Computed values

We ran PET-OMat-S (machine-learned potential) on LiNbNCl (space group P-6m2) (at 9 GPa) and found that its volume per atom is 12.2 Å³/atom. We ran PET-OMAD-S (machine-learned potential) on C5HfWZr3 (space group R3m) (+1.5% uniaxial strain along [11-20]) and found that its volume per atom is 12.1 Å³/atom. We ran DFT-PBEsol on SrPbSn2O6 (space group I-42m) and found that its volume per atom is 13.4 Å³/atom. When BeHgZn2Te4 (space group C2) (+0.8% biaxial strain in the (001) plane) is calculated with SevenNet-0 (machine-learned potential), the volume per atom is 29.5 Å³/atom. We ran DFT-PBE on Ga3AlP2Sb2 (space group Fmm2) and found that its volume per atom is 25.2 Å³/atom. We ran DFT-PBEsol on Fe3Co10Pt (space group P3m1) and found that its volume per atom is 11.0 Å³/atom. When Sr2GaTaO6 (space group P4/mbm) is calculated with DFT-PBEsol, the volume per atom is 12.2 Å³/atom. Experiment gives Sr2GaTaO6 (I4/m) a volume of 12.27 Å³/atom (298 K, diffraction). When InGaS2 (space group I222) is calculated with DFT-PBE, the volume per atom is 24.1 Å³/atom. We ran DFT-PBE on GeSeSnTe (space group Amm2) (-0.75% biaxial strain in the (001) plane) and found that its volume per atom is 28.3 Å³/atom. When face-centered cubic palladium is calculated with EAM (force field), the volume per atom is 14.7 Å³/atom. When it is measured, the volume is 14.71 Å³/atom (diffraction). We ran PET-OMAD-S (machine-learned potential) on AuGeSc (space group P63mc) and found that its volume per atom is 18.2 Å³/atom. In experiments on it, the volume is 18.34 Å³/atom (diffraction). We ran vdW-DF-cx on 4H-elemental silver (-1.2% biaxial strain in the (0001) plane) and found that its volume per atom is 16.8 Å³/atom. When unstrained Ag (P63/mmc) is measured, the volume is 18.04 Å³/atom (diffraction).